Computed values

1. Ti₂ZnAl (P4/mmm, no. 123): DFT-PBEsol shear modulus μ 61 GPa, elastic modulus (E) 156 GPa
2. Ba₁₂MgAu₇(101̄1) surface (R3̄, no. 148): DFT-r2SCAN E_surf 0.35 J/m^2
3. MnCoGa (I4mm, no. 107), neutral Co monovacancy: DFT-r2SCAN vacancy-induced change in total magnetic moment -1 Bohr magnetons
4. Fe₃Zn (Pm3̄m, no. 221): DFT-r2SCAN formation enthalpy 0.01 eV/atom
5. CsCl-type ScRu(110) surface: DFT-r2SCAN electron work function 4.13 eV
6. Y5AuTe4 (I4/m): DFT-r2SCAN formation enthalpy -1.45 eV/atom
7. TiSn₄O₁₀ (P1̄, no. 2): DFT-r2SCAN ρ_calc 6.42 g/cm^3, signed distance to the hull of all other phases (positive above) 21 meV/atom, cohesive energy 5.18 eV/atom
8. Au₂O₃ (Fdd2, no. 43): DFT-r2SCAN atomic volume 13.2 Å^3/atom [lab value: volume = 12.95 Å³/atom (diffraction)]